With PBEsol+D3, we obtain for a two-dimensional structure of ordered AlSe0.5S0.5 in R3m (1 layer) an enthalpy of formation of -0.7 eV per atom.
With LDA, we obtain for a sheet of r-BN in R3m (4 layers) a cleavage energy of 0.3 J/m2.
With SevenNet-0 (machine-learned potential), we obtain for ordered BiOI0.75Br0.25 in Pm (remark: doubtful: it relaxed to a cell whose proportions differ from the given one's by over 8%) an enthalpy of formation of -1.0 eV per atom.
With PBE0@PBE, we obtain for a (0 1 0)-oriented ordered Cd0.5Zn0.5Se surface in Cm (4.1 Å film) a valence band maximum below the vacuum level of 7.0 eV.
Calculations on ordered Sn0.2Si0.3Ge0.5 in Cm with r²SCAN yield a lattice parameter a of 7.074 Å, a b lattice parameter of 20.35 Å and a unit cell dimension c of 4.072 Å.
With GGA-PBEsol, we obtain for a (1 1 0)-oriented B2 cobalt aluminide surface in Pm-3m (8.0 Å film) a DOS within ~0.2 eV of EF of 0.716 states/eV per atom.
With r²SCAN, we obtain for a neutral H interstitial in In7AlN8 in P-42m (32-atom cell, from the pure elements) (remark: doubtful: it includes the strain energy of another functional's geometry) a formation enthalpy of 0.8 eV.
With PET-MAD-S 1.6 (machine-learned potential), we obtain for a neutral N vacancy (site 1 of 3) in Hf3Ti2N5 in R-3m (40-atom cell, from the pure elements) a formation enthalpy of 3.2 eV.
With GGA-PBE, we obtain for Ti substituting for Y in LaYAl2O6 in R32 (1 in 4) a net spin magnetisation per cell of 1 μB and a maximum local spin moment of 0.907 μB.
With GGA-PBE, we obtain for HfVGe in I4/mmm an enthalpy of formation of -0.6 eV per atom.
Calculations on a neutral Se vacancy (site 4 of 7) in W2Mo2SSe7 in P3m1 (36-atom cell, from the pure elements) with r²SCAN+D3(BJ) yield a formation enthalpy of 3.2 eV.
Calculations on a neutral Sc interstitial in ScIn3O6 in R3 (30-atom cell) with GGA-PBE yield a maximum host-atom displacement of 0.749 Å.
Calculations on a neutral aluminum vacancy defect (VAl) (next to 1 As and 3 P) in ordered AlP0.5As0.5 in P3m1 (36-atom cell) with GGA-PBE (remark: doubtful: the moment doesn't fit the electron count, so bands are partly filled on this k-mesh) yield a net spin magnetisation per cell of 1.358 μB and a maximum local spin moment of 0.134 μB.
With r²SCAN, we obtain for indium monotelluride in Fm-3m a mean atomic volume of 30 A^3/atom. In the lab, InTe (Fm-3m) shows a volume of 29.22 Å³/atom (diffraction).
With MACE-MPA-0 (machine-learned potential), we obtain for ordered In0.6Ga0.4As in Cm a mean atomic volume of 27 A^3/atom.
Calculations on a neutral molybdenum vacancy defect (VMo) in Hf2NbMoN4 in P-6m2 (32-atom cell, from the pure elements) with PET-MAD-S 1.6 (machine-learned potential) yield a formation enthalpy of -0.1 eV.